## bcc La
r²SCAN results
volume: 38.5 Å³/atom
expt.: La (Fm-3m): volume 37.03 Å³/atom (diffraction)

## chalcopyrite AgGaSe2
GGA-PBEsol results
formation energy: -0.41 eV/atom
expt.: formation enthalpy -239.4 kJ/mol (298 K, EMF)

## In4AlGaPAs5 (Cm)
PET-MAD-S 1.6 (machine-learned potential) results
volume: 26.0 Å³/atom

## ordered Ta0.5Nb0.5N (Pc)
LAK results
remark: doubtful: it includes the strain energy of another functional's geometry
formation energy: -1.13 eV/atom

## Sr2ScTaO6 (C2/c), +1.5% equibiaxial strain in (001)
GGA-PBEsol results
volume: 13.2 Å³/atom

## ScTaO4 (P-4m2), at 3 GPa
MACE-MPA-0 (machine-learned potential) results
volume: 10.6 Å³/atom

## CoAg (P-6m2), -3% uniaxial deformation along [11-20], cell otherwise fixed
PW91 results
density of states within about 0.2 eV of the Fermi level: 0.975 states/eV per atom
mean Fermi velocity: 3.437 10⁵ m/s
spin polarisation near the Fermi level: -69.63 %
largest spin moment on one atom: 1.815 μB

## ScAlO3 (R32), +2% uniaxial deformation along [0001], cell otherwise fixed
GLLB-SC results
calculated smallest direct gap: 7.926 eV

## Ru2RhPt (P2/m), at 5 GPa
GGA-PBE results
volume: 14.1 Å³/atom

## V2Ni (Fm-3m), at 3 GPa
GGA-PBE results
volume: 14.3 Å³/atom

## SiSn (Pmma)
GFN1-xTB (tight binding) results
remark: without LO-TO splitting
highest zone-center phonon: 459 cm-1

## ordered Cs0.5Rb0.5 (P4/mmm)
LDA results
density of states within about 0.2 eV of the Fermi level: 0.996 states/eV per atom
mean Fermi velocity: 4.520 10⁵ m/s

## Ca3TaCAs2 (P-6m2)
MACE-MPA-0 (machine-learned potential) results
volume: 22.7 Å³/atom

## SnSiO3 (R-3)
GGA-PBEsol results
formation energy: -2.20 eV/atom

## NiGe (P63/mmc)
r²SCAN results
density of states within about 0.2 eV of the Fermi level: 0.459 states/eV per atom
mean Fermi velocity: 7.348 10⁵ m/s
shear modulus (Hill average): 56.28 GPa
Young's modulus (Hill average): 150.6 GPa
energy relative to the Pnma structure: 29.13 meV/atom
Poisson's ratio (Hill average): 0.338

## PbO, 2D sheet, ε_biax = -0.5% in plane
GGA-PBE results
electron affinity: 2.02 eV